With r2SCAN meta-GGA, we obtain for Ni₄Mn₂NbTa (P4/mmm, tetragonal) (+1% uniaxial strain along [001]) a density of states within about 0.2 eV of the Fermi level of 0.636 states/eV per atom, a spin polarisation near the Fermi level of -53.10 %, a largest spin moment on one atom of 3.021 μB, an energy relative to the unstrained cell of 0.782 meV/atom and a uniaxial stress, positive in tension of 2.116 GPa. Calculations on Al₅N₃As₂ (R3m, rhombohedral) with DFT (PBEsol) yield an energy of formation of -0.7 eV per atom. With MACE-MPA-0 (machine-learned potential), we obtain for orthorhombic antiperovskite Ca₃SiO (Pnma, orthorhombic) a volume of 22 Å³ per atom. As measured, it has a volume of 20.98 Å³/atom (diffraction). With r2SCAN meta-GGA, we obtain for Ga₈P₄As₃Sb (P3m1, trigonal) (+2% uniaxial strain along [11-20]) a volume of 22 Å³ per atom. Calculations on SnSeTe (P2₁/m, monoclinic) with RPA@r2SCAN yield an energy of formation of -0.2 eV per atom. Calculations on GaNiPtRh (F4̄3m, cubic) (+1.5% biaxial strain in the (110) plane) with PET-OMat-S (machine-learned potential) yield an energy relative to the unstrained cell of 5.505 meV/atom and a mean in-plane stress, positive in tension of 4.152 GPa. Calculations on Ga₂Ir₂Fe₂AlZr (P4̄m2, tetragonal) with MACE-MPA-0 (machine-learned potential) yield a shear modulus (Hill average) of 67.67 GPa, a Young's modulus (Hill average) of 180.0 GPa, an elastic constant C11 of 275.6 GPa, an elastic constant C12 of 95.25 GPa, an elastic constant C13 of 152.1 GPa and an elastic constant C33 of 237.6 GPa. Calculations on lead monotelluride (Pm3̄m, cubic) with DFT-LDA yield a density of states within about 0.2 eV of the Fermi level of 0.632 states/eV per atom and a mean Fermi velocity of 6.095 10⁵ m/s. Calculations on tellurite (tellurium(IV) oxide) (-1.6% uniaxial strain along [001]) with HSE06+D3 yield a volume of 16 Å³ per atom. Experimentally, unstrained TeO2 (Pbca) has a volume of 15.36 Å³/atom (diffraction). Calculations on InAl₃N₄ (Pm3̄m, cubic) with HSE06 hybrid DFT yield an onset of strong absorption (10 per μm) of 5.365 eV, a reflectance at 589 nm of 15.70 %, a refractive index at 589 nm of 2.312, an extinction coefficient at 589 nm of 0.000, a refractive index at 193 nm of 3.054 and an extinction coefficient at 193 nm of 0.377. With HSE06+D3, we obtain for Ga₇InTe₂Se₆ (P3m1, trigonal) (+0.8% biaxial strain in the (0001) plane) a lattice constant a of 3.897 Å, a lattice constant c of 33.46 Å, a density of 5.024 g/cm³, a mean distance to the nearest neighbour of 2.513 Å, a shortest distance from Ga to its first shell of neighbours of 2.446 Å and a longest distance from Ga to its first shell of neighbours of 2.615 Å. With r2SCAN meta-GGA, we obtain for NiRuSc₂ (P4/mmm, tetragonal) a volume of 16 Å³ per atom. Calculations on PtBaTeS₆ (P312, trigonal) with MACE-MPA-0 (machine-learned potential) yield a volume of 28 Å³ per atom. Calculations on Cd₂SrN₂ (P3̄m1, trigonal) with WC (remark: without LO-TO splitting) yield a top optical phonon of 375 cm⁻¹. With r2SCAN meta-GGA, we obtain for hafnium(IV) oxide (Pbca, orthorhombic) an energy of formation of -3.9 eV per atom. Experiment gives HfO2 (phase not stated) a formation enthalpy of -271.5 kcal/mol (298 K). Calculations on InMg₂SbN₄ (Pmn2₁, orthorhombic) with DD-RSH-CAM yield a calculated smallest direct gap of 2.560 eV. Calculations on TaS₂H (R3m, rhombohedral) with rVV10 yield a volume of 16 Å³ per atom. Calculations on NiNb (Pmma, orthorhombic) (-1.2% uniaxial strain along [001]) with r2SCAN meta-GGA yield a longest distance from Ni to its first shell of neighbours of 2.827 Å and a mean transverse strain of 0.436 %. With PET-OMat-S (machine-learned potential), we obtain for Ru₅Co₄Nb (P4/mmm, tetragonal) a volume of 13 Å³ per atom. Calculations on C₇H₃IN₄ (P2₁, monoclinic) (at 4.5 GPa) with r2SCAN+D3(BJ) yield a volume of 11 Å³ per atom. In experiments on C7H3IN4 (P21) at ambient pressure, the volume is 13.22 Å³/atom (100 K, diffraction). Calculations on ReMo₃S₆Te₂ (Cm, monoclinic) (at 6 GPa) with mBEEF yield a density of states within about 0.4 eV of the Fermi level of 0.239 states/eV per atom. Calculations on Sn₂PdBa (Pnma, orthorhombic) with r2SCAN meta-GGA yield a volume of 27 Å³ per atom. With PET-OMat-S (machine-learned potential), we obtain for SnAg₂Cu₃ (Amm2, orthorhombic) (+1.2% uniaxial strain along [100]) a volume of 16 Å³ per atom. Calculations on MnBeSe₂ (I4̄2d, tetragonal) with DFT (PBEsol) yield a net moment of 0.0 μB per atom.